We ran HSE on TlAlO<sub>2</sub> (R32, No. 155) and found that its calculated energy band gap is 3.40 eV.
When HfSe<sub>2</sub> (R-3m, No. 166) is calculated with HSE, the calculated energy band gap is 1.20 eV. Experiment gives HfSe2 (CdI2-type layered hexagonal, P-3m1) a band gap of 1.22 eV (single crystal, 300 K, optical absorption).
When NaAg<sub>2</sub>HS<sub>2</sub> (P3m1, No. 156) is calculated with r2SCAN with independent particles and r2SCAN's gap, where absorption reaches 1 per μm, the photon energy at which the absorption coefficient reaches 1 μm⁻¹ is 0.73 eV.
We ran optB86b-vdW on AgOCN (P2<sub>1</sub>/m, No. 11) and found that its magnetization M is 0.00 μB/atom.
We ran r2SCAN+rVV10 on TaSiAs (P4/nmm) and found that its minimum directional plasma frequency is 2.60 eV, its largest principal plasma frequency is 3.07 eV, its r.m.s. velocity on the Fermi surface is 4.46 10⁵ m/s, its bulk resistivity times mean free path, ρ<sub>0λ</sub> is 30.9 10⁻¹⁶ Ω m², its ρλ along the best axis is 28.0 10⁻¹⁶ Ω m² and its worst-axis ρλ product is 32.7 10⁻¹⁶ Ω m².
When LiAg<sub>2</sub> (I4/mmm, No. 139) is calculated with r²SCAN, the r2SCAN resistivity of a square wire of width 8 nm at room temperature is 12.6 μΩ-cm.
We ran Boltzmann equation in r2SCAN, with Hf's mass set to 91.2 on HfZrN<sub>2</sub>Se (P-6m2, No. 187) (temperature: 300, mass of: Hf, mass: 91.2) and found that its average lattice thermal conductivity at room temperature (BTE, r2SCAN) with the atomic mass of one element changed is 17.39 W/(m·K), its largest principal value of the r2SCAN BTE lattice thermal conductivity tensor at room temperature with the mass of one element artificially altered is 20.93 W/(m·K), its lowest directional κ<sub>L</sub> at room temperature (r2SCAN, phonon BTE, mass of one element altered) is 10.32 W/(m·K), its ratio of maximum to minimum directional lattice thermal conductivity at room temperature from the Boltzmann transport equation with r2SCAN and an altered atomic mass for one element is 2.03, its r2SCAN BTE isotope-pure κ<sub>ph</sub> at room temperature, averaged over directions, with one element assigned a different mass is 18.91 W/(m·K) and its average frequency-normalised phonon broadening at room temperature from Boltzmann transport in r2SCAN with a modified mass for one element is 0.8 %.
When MgPt<sub>3</sub>H (Pm-3m, No. 221) is calculated with GGA-PBE, the lowest zone-centre optical mode frequency is -404 cm⁻¹ and the highest Γ-point phonon frequency without LO–TO splitting is 247 cm⁻¹.
When fcc PdH is calculated with GGA-PBEsol, the dω/dP of the highest-frequency Γ-point mode is 28.09 cm⁻¹ per GPa, the mode Grüneisen parameter γ<sub>i</sub> for the highest zone-centre optical mode is 36.4, the γ<sub>min</sub> for Γ-point modes with ω > 50 cm⁻¹ is 36.4, the B (hydrostatic compression) is 203 GPa and the highest Γ-point phonon frequency without LO–TO splitting is 156 cm⁻¹.
When Rb<sub>2</sub>PtS<sub>2</sub> (Immm, No. 71) is calculated with HSE, the calculated minimum direct energy gap is 3.02 eV, the mass density is 5.37 g cm⁻³ and the E<sub>compound</sub> − E<sub>competing</sub> phases is -81 meV per atom.
When Na<sub>2</sub>SbAsS<sub>4</sub> (P2<sub>1</sub>, No. 4) is calculated with r2SCAN+rVV10, the heat of formation is -0.75 eV/atom.
We ran r²SCAN on NbMoH4 (P4/mmm) and found that its unscreened plasma frequency ω<sub>p</sub> from the r²SCAN functional is 5.48 eV, its r2SCAN resistivity of a square wire of width 8 nm at room temperature is 27.9 μΩ-cm, its phonon-limited resistivity at 77 K from the Ziman formula (r2SCAN) is 2.89 μΩ-cm, its r2SCAN phonon-limited TCR at room temperature is 0.38 % per K, its τ<sub>Drude</sub> (300 K, r2SCAN) is 8.4 fs and its resistivity anisotropy ρ<sub>max</sub>/ρ<sub>min</sub> is 1.31.